compound & space group & system & theory & mean atomic volume [A^3/atom] & lab value \\
\hline
Ag2Tl & Cmcm & - & r2SCAN+SOC & 20 & - \\
monoclinic AlGa$_{5}$N$_{3}$P$_{3}$ & Cm, #8 & - & PBEsol & 15 & - \\
trigonal Bi$_{2}$SbTe$_{3}$ & P-3m1, #164 & under uniaxial strain of -4.5% in the [0001] direction & rev-vdW-DF2 & 33 & - \\
tetragonal Ba$_{2}$CuGe$_{3}$Pt$_{4}$ & P-4m2, #115 & - & r2SCAN & 21 & - \\
rhombohedral HgSe$_{7}$Zn$_{6}$ & R3m, #160 & - & r2SCAN & 24 & - \\
Ti4CoAl3 & Cm & - & r2SCAN & 15 & - \\
orthorhombic GeOSr$_{3}$ & Pnma, #62 & under uniaxial strain of -2.4% in the [010] direction & PBEsol & 25 & unstrained GeOSr3 (Pnma): volume 25.73 Å³/atom (diffraction) \\
D022 TiAl3 & I4/mmm & - & LDA & 15 & - \\
rhombohedral Se$_{6}$Ti$_{5}$ & R-3m, #166 & - & r2SCAN+rVV10 & 19 & - \\
rhombohedral Ag$_{3}$SeTaTe$_{3}$ & R3m, #160 & - & PBEsol & 26 & - \\
cubic Ir$_{4}$MgSc & F-43m, #216 & under uniaxial strain of +1% in the [111] direction & PET-OMat-S (machine-learned potential) & 17 & - \\
tetragonal Al$_{4}$Ni & I4/m, #87 & - & EAM (force field) & 14 & - \\